First-principles data

Experimentally, TlAsS2 (P21/c) has a band gap of 1.8 eV (lorandite). We ran HSE06+D3 on TlAsS2 (P21/c) and found that its calculated bandgap is 2.07 eV. When LiMgPO4 (Pnma) is calculated with r2SCAN+D3, the heat of formation is -2.82 eV per atom. We ran LAK on KEuPSe4 (P21/m) and found that its net magnetization is 1.00 Bohr magnetons per atom. In experiments on MnS2 (Pa-3), the formation enthalpy is -223.8 kJ/mol (hauserite, 298.15 K). When hauerite (MnS2) is calculated with OFR2, the heat of formation is -0.50 eV per atom. As measured, BaMn2As2 (I4/mmm) has a Debye temperature of 246 K (tetragonal ThCr2Si2-type, calorimetric, low-temperature heat capacity). When BaMn2As2 (I4/mmm) is calculated with PBE+D3, the compressional wave velocity v_p is 4.01 km s⁻¹, the transverse speed of sound is 2.35 km s⁻¹ and the Debye characteristic temperature is 279 K. Measurements on TiRh3 (Pm-3m) find a = 3.821 Å (AuCu3 type). When TiRh3 (Pm-3m) is calculated with MS2, the a is 3.809 Å. We ran HSE06 on K2ReH9 (P-62m) (using the r²SCAN-relaxed structure) and found that its calculated smallest direct band-gap energy E_g,dir is 6.52 eV. We ran revPBE on sphalerite-type CuF and found that its net magnetization is 0.00 Bohr magnetons per atom. When monoclinic InTaO4 is calculated with LDA, the polycrystalline shear modulus G is 74.6 GPa, the orientation-averaged Young's modulus is 198 GPa, the effective isotropic Poisson ratio is 0.329, the C11 is 272 GPa, the C12 is 167 GPa and the C13 is 160 GPa. We ran RPBE on KAg2SbS3 (P-1) and found that its heat of formation is -0.44 eV per atom. When BaFe12O19 (P63/mmc) is calculated with r2SCAN+rVV10 (remark: the highest of several in any direction; with HSE06's ε∞), the LO(Γ) frequency is 731 cm^-1. We ran DD-r2SCANH with spin-orbit coupling on Cs2AgInCl6 double perovskite (Fm-3m) (lattice parameters and atomic positions from r2SCAN+rVV10) and found that its calculated bandgap is 3.79 eV.